DFT results

According to r²SCAN, rock-salt CdTe (Fm3̄m) (-1.5% biaxial strain parallel to (111)) has a density of states within about 0.2 eV of the Fermi level of 0.405 states/eV per atom, a mean Fermi velocity of 5.169 10⁵ m/s, an energy relative to the unstrained cell of 3.276 meV/atom and a mean in-plane stress, positive in tension of -1.191 GPa. At the r²SCAN level, YAgAl (Imm2) shows a density of states within about 0.2 eV of the Fermi level of 0.471 states/eV per atom, a shear modulus (Hill average) of 45.62 GPa, a Young's modulus (Hill average) of 115.2 GPa, a Poisson's ratio (Hill average) of 0.263, a longitudinal speed of sound in a polycrystal of 4.960 km/s and a transverse speed of sound in a polycrystal of 2.815 km/s. According to HSE06, rhombohedral Ta-Ti-Co-Cu compound TaTiCo₃Cu (R3m) ([0001] axis strained uniaxially by +2.4%) has a density of states within about 0.2 eV of the Fermi level of 0.611 states/eV per atom, an energy relative to the unstrained cell of 6.785 meV/atom and a uniaxial stress, positive in tension of 6.748 GPa. At the LAK level, tetragonal Zr-Cu compound Zr₅Cu₃ (P4/mmm) (+0.5% biaxial strain parallel to (001)) shows a density of states within about 0.2 eV of the Fermi level of 0.827 states/eV per atom. According to rSCAN, tetragonal V-Mo-Ni compound V₂MoNi (P4/mmm) (under 6 GPa pressure) has a density of states within about 0.2 eV of the Fermi level of 1.207 states/eV per atom and a mean Fermi velocity of 2.501 10⁵ m/s. At the PBEsol level, tetragonal Hf-Pd compound Hf₅Pd₂ (I4/mmm) shows a density of states within about 0.2 eV of the Fermi level of 1.130 states/eV per atom. At the LAK level, cubic scandium bismuth oxide (Sc₃BiO) (Pm3̄m) (same cell size and shape as Sc₃InO) shows a density of states within about 0.2 eV of the Fermi level of 1.099 states/eV per atom. According to TM, Ba2WTiO6 (Fm-3m) has a density of states within about 0.2 eV of the Fermi level of 0.301 states/eV per atom. According to LDA, tetragonal tantalum niobium silicide (TaNb₂Si₂) (P4/mbm) (+1.6% biaxial strain parallel to (110)) has a density of states within about 0.2 eV of the Fermi level of 0.628 states/eV per atom. At the HSE12s+SOC level, orthorhombic calcium gold silicide (CaAu₅Si₂) (Immm) shows a density of states within about 0.2 eV of the Fermi level of 0.264 states/eV per atom. According to r²SCAN, Co3Al2 (P4/mmm) (remark: doubtful) has a density of states within about 0.2 eV of the Fermi level of 0.497 states/eV per atom and a spin polarisation near the Fermi level of -37.20 %. At the HSE06 level, Co3CuIn4 (P3m1) shows a density of states within about 0.2 eV of the Fermi level of 0.411 states/eV per atom, a spin polarisation near the Fermi level of -24.43 % and a largest spin moment on one atom of 2.233 μB. At the HSE06 level, monoclinic Pd-Co compound Pd₃Co₇ (C2/m) shows a density of states within about 0.2 eV of the Fermi level of 0.270 states/eV per atom, a spin polarisation near the Fermi level of -17.74 % and a largest spin moment on one atom of 2.224 μB. At the r²SCAN level, orthorhombic Ag-Co compound Ag₄Co (Ibam) ([100] axis strained by +1.5%, remaining dimensions unchanged) shows a density of states within about 0.2 eV of the Fermi level of 0.418 states/eV per atom, a spin polarisation near the Fermi level of -36.15 %, a largest spin moment on one atom of 2.005 μB, an energy relative to the unstrained cell of 1.219 meV/atom and a uniaxial stress, positive in tension of 1.613 GPa. At the PBEsol level, cubic Y₄NO₃ (Pm3̄m) shows a density of states within about 0.2 eV of the Fermi level of 0.295 states/eV per atom, a shear modulus (Hill average) of 107.2 GPa, a Young's modulus (Hill average) of 265.6 GPa, an elastic constant C11 of 366.9 GPa, an elastic constant C12 of 70.43 GPa and an elastic constant C44 of 86.17 GPa. According to PBEsol, Sc4RuPd2Zn (R-3m) (remark: doubtful: the k-mesh, or the interpolation on it, may be too coarse) has a density of states within about 0.2 eV of the Fermi level of 0.565 states/eV per atom. According to PBEsol, SrCoAl2 (Cmcm) has a density of states within about 0.2 eV of the Fermi level of 0.658 states/eV per atom, a shear modulus (Hill average) of 38.38 GPa, a Young's modulus (Hill average) of 94.54 GPa, a Poisson's ratio (Hill average) of 0.232, a longitudinal speed of sound in a polycrystal of 5.153 km/s and a transverse speed of sound in a polycrystal of 3.046 km/s. According to BEEF-vdW, rhombohedral nickel cobalt germanide (NiCo₄Ge₂) (R3̄m) (+1.5% biaxial strain parallel to (0001)) has a density of states within about 0.2 eV of the Fermi level of 0.968 states/eV per atom, a spin polarisation near the Fermi level of -37.17 % and a largest spin moment on one atom of 0.648 μB. According to HSE06, AuCuPS4 (I-4) has a density of states within about 0.2 eV of the Fermi level of 0.413 states/eV per atom. According to PBEsol, FeCo3Pt3 (R3m) (on the lattice of FeCo3Ni3) (remark: doubtful) has a density of states within about 0.2 eV of the Fermi level of 1.159 states/eV per atom. At the r²SCAN level, rhombohedral V₆C₃N (R3) shows a density of states within about 0.2 eV of the Fermi level of 0.634 states/eV per atom. At the r²SCAN level, SrPd2In (Pmma) shows a density of states within about 0.2 eV of the Fermi level of 0.378 states/eV per atom and an energy relative to the P63/mmc structure of 27.57 meV/atom. At the LDA (VWN) level, tetragonal Ti-Mn-Rh compound TiMnRh₂ (P4/mmm) (remark: not the ground state) shows a density of states within about 0.2 eV of the Fermi level of 0.880 states/eV per atom, a mean Fermi velocity of 3.357 10⁵ m/s, a spin polarisation near the Fermi level of 2.35 % and a largest spin moment on one atom of 3.225 μB. At the r²SCAN level, rhombohedral Rh-Pt compound Rh₄Pt (R3̄m) shows a density of states within about 0.2 eV of the Fermi level of 1.299 states/eV per atom. At the HSE06 level, tetragonal manganese gallium germanide (Mn₆GaGe) (P4/mmm) (+2% biaxial strain parallel to (100)) shows a density of states within about 0.2 eV of the Fermi level of 0.344 states/eV per atom, a spin polarisation near the Fermi level of 13.73 % and a largest spin moment on one atom of 4.545 μB. At the rMS-RPBEl level, monoclinic Ti-V-Mn compound TiV₆Mn₂ (C2/m) shows a density of states within about 0.2 eV of the Fermi level of 0.970 states/eV per atom. At the PBEsol level, L12 Fe3Ga (Pm-3m) (-1.5% uniaxial strain along [111]) shows a density of states within about 0.2 eV of the Fermi level of 0.567 states/eV per atom, a mean Fermi velocity of 2.656 10⁵ m/s, a spin polarisation near the Fermi level of -1.04 %, a largest spin moment on one atom of 2.292 μB, an energy relative to the unstrained cell of 2.909 meV/atom and a uniaxial stress, positive in tension of -5.023 GPa. Measurements on unstrained Fe3Ga (Fm-3m) find an ordered moment of 1.7 μB (for Fe). At the r²SCAN level, hexagonal Mn-Al-Sn compound MnAl₆Sn₂ (P6̄2m) shows a density of states within about 0.2 eV of the Fermi level of 0.303 states/eV per atom, a spin polarisation near the Fermi level of -16.25 %, a shear modulus (Hill average) of 31.31 GPa, a Young's modulus (Hill average) of 81.91 GPa, an elastic constant C11 of 122.4 GPa and an elastic constant C12 of 65.73 GPa. At the vdW-DF2 level, hexagonal scandium rhodium germanide (ScRhGe) (P6̄2m) shows a density of states within about 0.2 eV of the Fermi level of 0.417 states/eV per atom. According to HSE06, cubic Pt₃Al (+2% biaxial strain parallel to (111)) has a density of states within about 0.2 eV of the Fermi level of 0.487 states/eV per atom and a mean Fermi velocity of 5.481 10⁵ m/s. According to HISS, trigonal Zr₆Ge₂N (P3̄1m) (+1% biaxial strain parallel to (112̄0)) has a density of states within about 0.2 eV of the Fermi level of 0.558 states/eV per atom, an energy relative to the unstrained cell of 1.505 meV/atom and a mean in-plane stress, positive in tension of 1.378 GPa. At the r2SCAN+SOC level, LaPdSi2 (Cmcm) shows a density of states within about 0.2 eV of the Fermi level of 0.362 states/eV per atom.